r²SCAN+rVV10 predicts that the (211) face of cubic Cu2RhHf in F-43m has a surface energy per unit area of 1.99 J m-2.

GGA-PBEsol gives orthorhombic In2Co in Fddd an incompressibility of 104 GPa.

r²SCAN predicts that the (211) face of tetragonal MoSn2O6 in P4_2/mnm has a surface energy per unit area of 0.83 J m-2.

r²SCAN predicts that TaN2 in Pcca has a formation energy per atom of -0.26 eV/atom.

r²SCAN predicts that orthorhombic Ga2Fe3Ge4 in Cmcm has a modulus of rigidity of 65 GPa and a modulus of elasticity in tension of 163 GPa.

DFT-LDA gives the (0001) surface of Hf2Al3C4 in P63/mmc a surface energy per unit area of 1.75 J m-2.

r²SCAN predicts that the (100) face of orthorhombic GaEr3S6 in Pnnm has a surface energy per unit area of 0.76 J m-2.

r²SCANh gives trigonal CoBaTeO6 in P312 a calculated electronic band gap of 2.39 eV.

HSE predicts that tetragonal LaCa2KF8 in I4/mmm has an average volume per atom of 15.3 A^3/atom.

r²SCAN gives orthorhombic AuTm in Cmcm a mean energy for a set of vacant lattice sites of 1.69 eV.

r²SCAN gives a N interstitial defect in hexagonal Al3Sr in P6_3/mmc a change in the cell's net magnetic moment due to a single nitrogen interstitial of 0.00 Bohr magnetons.

HSE gives triclinic ZnCu2SiTeSe3 in P1 a calculated electronic band gap of 1.76 eV.

r²SCAN+rVV10 predicts that alpha-tin tungstate has an average volume per atom of 13.6 A^3/atom. Experimentally, it has a volume of 13.65 Å³/atom (diffraction).

r²SCAN gives trigonal AlCuNi in P3m1 an incompressibility of 170 GPa.

r²SCAN predicts that the (001) surface of Ti3Ir3Al2 in P4/mmm has a surface energy per unit area of 1.95 J m-2.

r²SCAN+rVV10 predicts that orthorhombic Cu3Se2S in Imm2 has an average volume per atom of 18.9 A^3/atom.